Calculated properties

Task: estimate the r²SCAN result for PtPdGeSi (space group Pm) (+2.4% strain along the [100] axis, no transverse cell relaxation).
Answer: calculated band gap 0.0 eV

Q: What does PBEsol give for MnPtGe (space group P6<sub>3</sub>/mmc) (spin polarisation off) (remark: doubtful: it includes the strain energy of another functional's geometry)?
A: The energy referenced to the solution from a ferromagnetic initial guess is 798.2 meV per Mn atom.

Q: What does LDA give for ZrSi<sub>2</sub>O<sub>6</sub> (space group C222) (remark: doubtful)?
A: The direction-averaged hole mass m<sub>h</sub> (harmonic mean) is 1.867 m₀.

Task: estimate the PBE result for LiCNi<sub>3</sub> (space group Pm-3m).
Answer: ρ 6.107 g/cm³, mean nearest-neighbour distance 2.034 Å, a 3.757 Å and average distance from the Li site to its 12 nearest neighbors 2.657 Å

Q: What does PBE give for Fe6SnAs (space group P-6m2) (-1% biaxial strain in the (0001) plane)?
A: The a is 5.293 Å, the unit-cell parameter c is 4.321 Å, the ρ is 8.374 g/cm³, the mean nearest-neighbour distance is 2.529 Å, the minimum distance from Fe to its nearest neighbors is 2.445 Å and the distance from Fe to its farthest first-shell neighbor is 2.848 Å.

Q: What does PBEsol give for CoNi<sub>2</sub>Cu<sub>2</sub> (space group R-3m)?
A: The calculated band gap is 0.0 eV.

In experiments on unstrained Sb2S3 (Pnma), the smallest direct gap is 1.72 eV (single crystal, direct, optical absorption).
Q: What does PBE+D3(BJ) give for Sb2S3 (space group R-3m) (+1% biaxial strain in the (0001) plane, other dimensions held)?
A: The calculated minimum direct band gap is 0.234 eV.

Q: What does rVV10 give for GeBi<sub>2</sub>Sb<sub>2</sub>Te<sub>7</sub> (space group P-3m1)?
A: The lowest Γ-point phonon frequency excluding acoustic modes (imaginary reported as negative) is -25.93 cm⁻¹.

Q: What does PET-OMat-S (machine-learned potential) give for ordered Sn<sub>0.25</sub>Si<sub>0.75</sub>O<sub>2</sub> (space group Cmmm) (-2.4% [001] uniaxial strain)?
A: The strain energy is 8.098 meV per atom and the axial stress under uniaxial loading (tensile positive) is -12.07 GPa.

Experimentally, SiO2 (C2/c) has a volume of 17.22 Å³/atom (diffraction).
Task: estimate the MACE-MPA-0+D3(BJ) (machine-learned potential) result for SiO2 (space group C2/c).
Answer: atomic volume 14 Å³ per atom

Q: What does PBE give for LiZn<sub>3</sub>B (space group P6/mmm) (at 3 GPa)?
A: The volumetric change is -4.041 %.

Experimentally, Si3N4 (P63/m) has a formation enthalpy of -828 kJ/mol, or -1.226 eV/atom (powder, 298.15 K, fluorine combustion calorimetry).
Task: estimate the PW91 result for beta-Si3N4 (space group P63/m) (started as P63).
Answer: formation energy per atom -1.3 eV atom⁻¹

Q: What does rev-vdW-DF2 give for InNaO (space group P4/mmm) (+1% biaxial strain in the (001) plane)?
A: The atomic volume is 18 Å³ per atom.

Q: What does PBE+SOC give for Ga<sub>2</sub>AlPAs<sub>2</sub> (space group P3m1)?
A: The calculated band gap is 1.1 eV.

Task: estimate the PBEsol result for VMnZn<sub>6</sub> (space group P4/mmm) (remark: doubtful).
Answer: net magnetic moment μ 0.2 μB/atom

Q: What does PBE give for InNbC<sub>2</sub> (space group P6<sub>3</sub>mc) (in the InVC<sub>2</sub> lattice)?
A: The direction-averaged hole mass m<sub>h</sub> (harmonic mean) is 0.616 m₀.

Q: What does PBEsol give for ordered MgGe<sub>0.5</sub>Si<sub>0.5</sub>O<sub>3</sub> (space group R3) (ε<sub>biax</sub> = -2% in the (0001) plane)?
A: The atomic volume is 9 Å³ per atom.

Q: What does PW91 give for ordered Ge<sub>0.5</sub>Si<sub>0.5</sub>O<sub>2</sub> (space group Cmmm)?
A: The atomic volume is 9 Å³ per atom.

Q: What does PBE give for CoAl<sub>3</sub> (space group Pm-3m) (-1.5% [111] uniaxial strain)?
A: The lowest Γ-point phonon frequency excluding acoustic modes (imaginary reported as negative) is 142.7 cm⁻¹.

Q: What does PBEsol give for FeCoPtNi (space group Pmmm) (+1% uniaxial strain along [010])?
A: The density of electronic states g(E) within roughly 0.2 eV on either side of the Fermi level is 0.715 states/eV per atom, the spin polarization near the Fermi level is -41.70 %, the max. atomic spin moment m<sub>s</sub> is 2.848 μ_B, the strain energy is 0.631 meV per atom and the axial stress under uniaxial loading (tensile positive) is 1.807 GPa.

Q: What does PBE+D3(BJ) give for TaWS<sub>2</sub>Se<sub>2</sub> (space group P3m1) (ε<sub>biax</sub> = -1.5% in the (0001) plane)?
A: The density of electronic states g(E) within roughly 0.2 eV on either side of the Fermi level is 0.437 states/eV per atom, the strain energy is 7.378 meV per atom and the average in-plane stress (σ<sub>xx</sub> + σ<sub>yy</sub>)/2 (tensile > 0) is -3.955 GPa.

Q: What does PBEsol give for Pb<sub>2</sub>F<sub>2</sub>ClBr (space group P4mm)?
A: The m<sub>e</sub>* is 0.44 m₀.

Q: What does rSCAN give for GeSi<sub>2</sub> (space group P-3m1) (-1.2% [1-100] uniaxial strain)?
A: The calculated minimum direct band gap is 1.499 eV.

Task: estimate the PBEsol result for RuCo<sub>2</sub>NiSi<sub>8</sub> (space group Cmmm) (ε<sub>biax</sub> = +1% in the (001) plane).
Answer: density of electronic states g(E) within roughly 0.4 eV on either side of the Fermi level 0.341 states/eV per atom, strain energy 1.942 meV per atom and average in-plane stress (σ<sub>xx</sub> + σ<sub>yy</sub>)/2 (tensile > 0) 2.331 GPa

Q: What does PBE give for AgCuO<sub>4</sub> (space group Imma) (-2% [010] uniaxial strain)?
A: The calculated band gap is 0.0 eV.

Task: estimate the PBEsol result for ordered Sn<sub>0.25</sub>Ge<sub>0.75</sub> (space group P-3m1) (ε<sub>biax</sub> = +0.8% in the (0001) plane).
Answer: lattice strain Δd/d<sub>0</sub> of the (0001) planes -0.289 %

In experiments on unstrained Co (P63/mmc), the ordered moment is 1.71 μB (powder, for Co).
Q: What does LDA give for hcp cobalt metal (+2% strain along the [0001] axis, no transverse cell relaxation)?
A: The density of electronic states g(E) within roughly 0.2 eV on either side of the Fermi level is 0.924 states/eV per atom, the average Fermi velocity is 3.564 10⁵ m/s, the spin polarization near the Fermi level is -55.61 % and the max. atomic spin moment m<sub>s</sub> is 1.545 μ_B.

Task: estimate the PBE result for HfSi2O6 (space group C2).
Answer: average distance from the Hf site to its 4 nearest neighbors 1.950 Å

Experiment gives ZnS (8-layer polytype, P63mc) a volume of 19.71 Å³/atom (diffraction).
Task: estimate the PBEsol+D3 result for 6H-zinc(II) sulfide.
Answer: atomic volume 19 Å³ per atom

Q: What does SevenNet-l3i5 (machine-learned potential) give for cubic lanthanum aluminum oxide (-4.5% strain along the [111] axis, no transverse cell relaxation) (remark: without LO-TO splitting)?
A: The maximum zone-center phonon frequency (no LO-TO splitting) is 698 cm⁻¹.

Task: estimate the PBE+U result for CuMnTaO<sub>4</sub> (space group P4<sub>3</sub>22).
Answer: formation energy per atom -2.4 eV atom⁻¹

Q: What does MACE-MPA-0 (machine-learned potential) give for Ba2RuMnBi4 (space group I-4m2) (+0.5% biaxial strain in the (001) plane)?
A: The strain energy is 0.205 meV per atom and the average in-plane stress (σ<sub>xx</sub> + σ<sub>yy</sub>)/2 (tensile > 0) is 0.210 GPa.